Computed values

PBE predicts that Ag2GeO2 in C2/c ([001] axis strained uniaxially by +2%) has a calculated band gap of 1.30 eV.
r2SCAN+rVV10 predicts that SnGaZn3Pt3 in Amm2 has a calculated band gap of 0.00 eV.
GW (G₀W₀@PBEsol) gives rutile HfO2 a calculated band gap of 5.57 eV. Experiment gives HfO2 (phase not stated) a band gap of 5.65 eV (300 K).
HSE06 predicts that In4Ga2AsSb5 in P3m1 (remark: doubtful: the step to a band edge, which was taken from another method's bands, may not hold here) has a calculated band gap of 0.00 eV.
HSE06 gives a two-dimensional (2D) nanosheet of PtSnS4 (+0.5% equibiaxial in-plane strain) a calculated band gap of 2.20 eV.
RPBE+D3 gives GaInSeTe in R3m a calculated band gap of 0.25 eV.
HSE06@PBE gives In2GaAlN4 in I-42m a calculated band gap of 1.66 eV.
revPBE gives TiSrO3 in Amm2 a calculated band gap of 2.06 eV. In experiments on TiSrO3 (perovskite), the band gap is 3.2 eV (n-type anode, band-gap light photon energy).
LDA predicts that Li2FeTe2 in P-4m2 (+0.5% biaxial strain in the (001) plane) (remark: not the ground state) has a calculated band gap of 0.00 eV.
HSE06@PBE predicts that In2CdSe4 in I-42m has a calculated band gap of 1.49 eV. When In2CdSe4 (phase not stated) is measured, the band gap is 1.55 eV (298 K).
PBE predicts that cubic AlLaO3 in Pm-3m ([110] axis strained uniaxially by +2%) has a calculated band gap of 3.28 eV. When unstrained AlLaO3 (perovskite) is measured, the band gap is 5.6 eV (d-state bandgap).
r²SCAN predicts that HfZrS4 in R-3m (at 6 GPa) has a calculated band gap of 0.00 eV.
TASK predicts that Ga4Sb3As in Cm ((001) in-plane biaxial strain of +1%) (remark: doubtful: so small a gap may close between the k-points) has a calculated band gap of 0.02 eV. In the lab, unstrained GaAs0.25Sb0.75 (alloy, F-43m) shows a band gap of 0.68 eV (polycrystal, 300 K, optical).
r²SCAN gives SnCa6GeO2 in P4/mmm (P4/mmm chemical order, 33% hetero-pairs) (remark: doubtful: so small a gap may close between the k-points) a calculated band gap of 0.09 eV.
HSE06@PBE predicts that w-BN in P63mc (-0.75% biaxial strain in the (0001) plane) has a calculated band gap of 6.55 eV. When unstrained BN (hexagonal, P63/mmc) is measured, the band gap is 6.4 eV (approximate).
LDA predicts that a sheet of NbSnS4 (+0.75% uniaxial strain in its plane, at right angles to a shortest lattice vector) has a calculated band gap of 0.00 eV.
PBE0@PBE predicts that wurtzite AlP in P6_3mc (-3.6% equibiaxial strain in (11-20), other strain components zero) has a calculated band gap of 2.83 eV. Experiment gives unstrained AlP (zincblende, F-43m) a band gap of 2.45 eV (298 K, indirect).
GLLB-SC predicts that Cd8S7Se in P3m1 (ε = +4.5% along [1-100], all other strain components zero) has a calculated band gap of 1.72 eV.
GW (G₀W₀@PBEsol) predicts that GeSiC2 in P3m1 (lattice parameters set to SnSiC2 values) has a calculated band gap of 2.32 eV.
LDA predicts that SnSi7C8 in Cm (at a pressure of 6 GPa) has a calculated band gap of 1.55 eV.
r2SCAN+rVV10 predicts that NiO in R-3m has a calculated band gap of 2.30 eV. As measured, NiO (R-3m) has a band gap of 4.0 eV (powder, O K-edge x-ray emission and absorption).
PBE+D3(BJ) predicts that Hf2S3Se in Cm (lattice parameters set to Mo2S3Se values) has a calculated band gap of 0.00 eV.
HSE06@PBE gives nitratine (NaNO3) in R-3c (at a pressure of 6 GPa) a calculated band gap of 5.32 eV.
PBE gives Hf2PbSiO8 in Imm2 a calculated band gap of 1.17 eV.
PBE gives Al4P3Sb in Amm2 a calculated band gap of 0.47 eV.
HSE06 predicts that Al5B2P7 in R3m has a calculated band gap of 1.84 eV.
rSCAN gives Al2YN3 in P-3m1 a calculated band gap of 0.94 eV.
HSE06@PBE gives Mg2CdZnO4 in Pm (+1.6% biaxial strain in the (001) plane, other dimensions held) a calculated band gap of 2.71 eV.
PBE gives In2Na2S3 in C2/m a calculated band gap of 1.37 eV.
PBE predicts that ZrZnY2O6 in P2_1/c has a calculated band gap of 2.84 eV.
HSE06@PBE gives zinc-blende ZnSe in F-43m a calculated band gap of 2.12 eV. Measurements on it find a band gap of 2.7 eV (bulk).
PBE gives Mn in Im-3m (at a pressure of 6 GPa) a calculated band gap of 0.00 eV. In experiments on Mn (β, P4132) at ambient pressure, the band gap is 0 eV (metallic, no gap).